Zn3S2Se(010) surface (Cc, #9), 17.2 Å film by LDA => electron affinity (EA) 3.99 eV
ordered AlP0.75As0.25 (P-4m2, #115), neutral phosphorus on the aluminum site (next to 4 P), under +1.5% of biaxial strain in the (001) plane, 32-atom cell, from the pure elements by PET-OMat-S (machine-learned potential) => formation energy E_f 2.75 eV
HfSnS4 (Imma), (110) surface, 10.3 Å film by PBEsol => electron affinity (EA) 5.09 eV
AgInTe2 (I-42d) by revTPSS => calculated band-gap energy 0.30 eV; vs measured: band gap = 1.0 eV (bulk)
tetragonal tungsten silicide, neutral silicon on the tungsten site, under -3.6% of biaxial strain in the (001) plane, 27-atom cell, W-rich by PBEsol => formation energy E_f 5.17 eV
SnSi5C6 (C2, #5), neutral carbon self-interstitial, 36-atom cell by PBEsol (remark: doubtful: the moment doesn't fit the electron count, so bands are partly filled on this k-mesh) => M_tot per cell 1.396 μB, maximum local spin moment 0.328 μB
CuAu-type LiBi(110) surface, 18.8 Å film by PBEsol => near-Fermi-level density of states (DOS, window half-width ≈ 0.2 eV) 0.415 states/eV per atom
PdPt5Ge3 (Amm2, #38) by MACE-MPA-0 (machine-learned potential) (remark: without LO-TO splitting) => top zone-centre optical mode 236 cm^-1
CoNiGeSi (P21/m), (010) surface, 6.5 Å film by PBE => near-Fermi-level density of states (DOS, window half-width ≈ 0.2 eV) 0.661 states/eV per atom
Al4AsSb3 (R3m), (11-20) surface, 8.5 Å film by PBEsol => electron affinity (EA) 4.26 eV
cerium nickel borocarbide (CeNi2B2C) (I4/mmm, #139), (100) slab, 3.6 Å film by r2SCAN => work function 4.03 eV
HfSSe (C2/m, #12), 2D form, 1 layer by r²SCAN+rVV10 (remark: doubtful: the k-points may have missed a band edge, or a crossing of bands) => electron affinity (EA) 4.98 eV
Ru3Rh (P-6m2, #187), neutral rhodium vacancy, 36-atom cell by r2SCAN => near-Fermi-level density of states (DOS, window half-width ≈ 0.4 eV) 0.904 states/eV per atom
ZnSiN2 (P3m1), (11-20) surface, 6.1 Å film by PBE => electron affinity (EA) 4.11 eV
Ti2PtZn (P4mm, #99) by PBE => near-Fermi-level density of states (DOS, window half-width ≈ 0.2 eV) 0.620 states/eV per atom, avg. Fermi velocity vF 3.196 10⁵ m/s
Ge3Si3N8 (Cc), In substituting for Ge (site 3 of 3), 1 in 6 by PBE => ΔE_sub 2.77 eV
Al3BP4 (P-43m, #215) by PBEsol => a-axis lattice constant 5.241 Å, ρ 2.488 g cm⁻³, average nearest-neighbor distance ⟨dNN⟩ 2.161 Å, average nearest-neighbor distance around B (CN = 4) 2.045 Å
WSnTe3Se (C2/m, #12) by optB88-vdW (remark: doubtful: the cell and its end members may not have kept one structure) => energy relative to the composition-weighted average of WSnTe4 and WSnSe4 in their Imma forms 1.388 meV per atom
HfSeTe (P3m1), sheet, 3 layers by PBE+D3(BJ) => near-Fermi-level density of states (DOS, window half-width ≈ 0.2 eV) 0.212 states/eV per atom
wurtzite cadmium(II) sulfide(10-10) surface, 10.7 Å film by HSE06@PBE => electron affinity (EA) 4.19 eV; vs measured: CdS (P63mc): electron affinity = 4.8 eV (single crystal, photoemission)
Ga4AlPAs4 (Cm), (010) surface, 7.9 Å film by HSE06@PBE => calculated minimum vertical band gap 1.984 eV
ordered W0.75Mo0.25SeTe (Cm, #8), neutral selenium self-interstitial, 24-atom cell, from the pure elements by PBE (remark: doubtful: it includes the strain energy of another functional's geometry) => formation energy E_f 4.50 eV
ordered Ga0.25Al0.75Sb0.75As0.25 (Amm2, #38) by r²SCAN+D3(BJ) (remark: doubtful: it includes the strain energy of another functional's geometry) => energy relative to the composition-weighted average of GaAl3As4 and GaAl3Sb4 in their Amm2 forms 41.16 meV per atom
ordered W0.6Mo0.4Si2 (Fmmm, #69) by MACE-MPA-0 (machine-learned potential) => bulk elastic modulus 284 GPa